{"formula": "TlTb4Te3", "sg": "P2/c", "xc": "r2SCAN+rVV10", "volume per atom [Å^3/atom]": 29.5}
{"formula": "MgNi4As2", "sg": "P42/mnm", "xc": "r2SCAN", "volume per atom [Å^3/atom]": 13.3}
{"formula": "NiPdSi", "sg": "P4/nmm, No. 129", "xc": "r2SCAN", "volume per atom [Å^3/atom]": 12.6}
{"formula": "Bi2(SeO3)2(SeO4)", "sg": "C2/c", "xc": "HSE06", "volume per atom [Å^3/atom]": 15.6, "experiment": "volume 14.59 Å³/atom (173 K, diffraction)"}
{"formula": "Bi₂NiO₆", "sg": "P4₂/mnm, No. 136", "xc": "r2SCANh", "volume per atom [Å^3/atom]": 12.4}
{"formula": "CaHgSe2", "sg": "Pmn21", "xc": "r2SCAN+rVV10", "volume per atom [Å^3/atom]": 31.7}
{"formula": "KCu₄As₂", "sg": "R-3m, No. 166", "xc": "r2SCAN", "volume per atom [Å^3/atom]": 17.8}
{"formula": "Zr3NiO", "sg": "Cmcm", "xc": "PBEsol", "volume per atom [Å^3/atom]": 15.6}
{"formula": "TiCuSn", "sg": "P6₃mc, No. 186", "xc": "r2SCAN", "volume per atom [Å^3/atom]": 16.8}
{"formula": "HgAu₂SiS₄", "sg": "I-42m, No. 121", "xc": "r2SCAN", "volume per atom [Å^3/atom]": 22.0}
{"formula": "Th3As2N2", "sg": "R-3m", "xc": "r2SCAN", "volume per atom [Å^3/atom]": 22.6}
{"formula": "BiIrO₄", "sg": "C2/c, No. 15", "xc": "r2SCAN", "volume per atom [Å^3/atom]": 12.3}
{"formula": "BaSc₂(SeO₃)₄", "sg": "P-1, No. 2", "xc": "r2SCAN+rVV10", "volume per atom [Å^3/atom]": 15.4}
{"formula": "Mn₂CoB₂", "sg": "P4/mbm, No. 127", "xc": "r2SCAN", "volume per atom [Å^3/atom]": 9.1}
{"formula": "Mg3HgTe4", "sg": "I-42m", "xc": "r2SCAN", "volume per atom [Å^3/atom]": 34.2}
{"formula": "K₂In₂SnO₆", "sg": "Cmcm, No. 63", "xc": "r2SCAN", "volume per atom [Å^3/atom]": 15.5}
{"formula": "BaMn₂Ru₄O₁₁", "sg": "P6₃mc, No. 186", "xc": "r2SCAN", "volume per atom [Å^3/atom]": 11.3}
{"formula": "LiCuTe", "sg": "F-43m, No. 216", "xc": "r2SCAN", "volume per atom [Å^3/atom]": 18.9}
{"formula": "HfTi3", "sg": "P6/mmm", "xc": "r2SCAN", "volume per atom [Å^3/atom]": 18.7}
{"formula": "BaAl₄Se₇", "sg": "Pc, No. 7", "xc": "HSE06", "volume per atom [Å^3/atom]": 27.0, "experiment": "volume 25.32 Å³/atom (93 K, diffraction)"}
{"formula": "AuNbS₂", "sg": "P-6m2, No. 187", "xc": "r2SCAN", "volume per atom [Å^3/atom]": 18.8}
{"formula": "Pt₃In₂", "sg": "P6₃/mmc, No. 194", "xc": "r2SCAN", "volume per atom [Å^3/atom]": 18.9}
{"formula": "Ti₄C₂O", "sg": "C2/m, No. 12", "xc": "r2SCAN", "volume per atom [Å^3/atom]": 11.3}
{"formula": "Bi₂InSe₄I", "sg": "Cmcm, No. 63", "xc": "r2SCAN+rVV10", "volume per atom [Å^3/atom]": 29.6}
{"formula": "Y₄MnGa₁₂", "sg": "Im-3m, No. 229", "xc": "r2SCAN", "volume per atom [Å^3/atom]": 18.6}
{"formula": "Ga₄GeSb₂Se", "sg": "I-42m, No. 121", "xc": "r2SCAN+rVV10", "volume per atom [Å^3/atom]": 26.0}
{"formula": "cubic SrMn₇O₁₂", "xc": "r2SCAN+U", "volume per atom [Å^3/atom]": 10.2}
{"formula": "FeAlGe", "sg": "Fddd, No. 70", "xc": "r2SCAN", "volume per atom [Å^3/atom]": 14.2}
{"formula": "RhSbAs", "sg": "P21/c", "xc": "r2SCAN+rVV10", "volume per atom [Å^3/atom]": 19.5}
{"formula": "Co13Ni3", "sg": "Amm2", "xc": "r2SCAN", "volume per atom [Å^3/atom]": 10.6}
{"formula": "CdVO₃", "sg": "Pnma, No. 62", "xc": "r2SCAN", "volume per atom [Å^3/atom]": 13.4, "experiment": "volume 13.39 Å³/atom (diffraction)"}
{"formula": "KSnSb", "sg": "P6₃mc, No. 186", "xc": "r2SCAN", "volume per atom [Å^3/atom]": 36.8, "experiment": "volume 35.89 Å³/atom (diffraction)"}